Simulation summary

Crystal	Space group	Case	expt.	Functional	Remark	Result
Nb2RuAl3	P63/mmc	-	-	r2SCAN meta-GGA	-	bulk resistivity at room temperature 47 μΩ cm
Al6CuNi5	Immm	-	-	DFT (PBEsol)	-	longitudinal wave speed cL in a polycrystal 6.847 km/s; polycrystalline transverse sound velocity 3.862 km/s; θD from elastic constants 532.5 K
NbRu	Cmmm	-	NbRu (P4/mmm): volume = 15.88 Å³/atom (diffraction)	DFT-LDA	-	V/N 15 Å3/atom
L12 VPd3	-	uniaxially strained by +0.75% along [111]	unstrained VPd3 (I4/mmm): volume = 14.34 Å³/atom (diffraction)	PET-OMat-S (machine-learned potential)	not the ground state	V/N 15 Å3/atom
In3BP4	P-4m2	-	-	r2SCAN meta-GGA	-	formation enthalpy -0.1 eV per atom
Co3PdNi8	C2/m	-	-	PET-OMat-S (machine-learned potential)	-	bulk modulus B 189 GPa
LaAu2ZnGe	I-4m2	-	-	HSE06 hybrid DFT	-	N(E) within ~0.2 eV of EF 0.339 states/eV per atom
Mg2Cd3S3Te2	R3m	-	-	PET-OMat-S+D3(BJ) (machine-learned potential)	-	C44 10.67 GPa; νH 0.370; longitudinal wave speed cL in a polycrystal 3.876 km/s; polycrystalline transverse sound velocity 1.760 km/s; θD from elastic constants 195.1 K
ilmenite-type zinc metasilicate	R-3	at p = 2.5 GPa	-	r2SCAN meta-GGA	-	calculated smallest valence-to-conduction band gap at the same k-point 5.065 eV
Nb2W3Ta4	P-3m1	-	-	DFT (PBEsol)	without LO-TO splitting	highest Γ-point phonon frequency 223 1/cm
filled β-cristobalite-type CsTaN2	Fd-3m	-	-	optB88-vdW	-	formation enthalpy -1.4 eV per atom
W3NbC4	Amm2	-	-	DFT (PBEsol)	-	θD from elastic constants 629.2 K
rhombohedral antimony telluride	R-3m	uniaxially strained by -0.8% along [1-100]	-	r²SCAN+D3(BJ)	-	lowest zone-centre optic mode frequency (negative when imaginary) 47.88 1/cm
zirconium germanate	Cmmm	at p = 6 GPa	ZrGeO4 (I41/a) at ambient pressure: volume = 10.41 Å³/atom (diffraction)	HSE06 hybrid DFT	-	V/N 11 Å3/atom
Zr6InGa2N3	C2/m	at the lattice parameters of Zr6AlGa2N3	-	HSEsol	-	N(E) within ~0.4 eV of EF 0.306 states/eV per atom
VCo	Pm-3m	-	-	AM05+SOC	-	net spin moment 0.9 μB/atom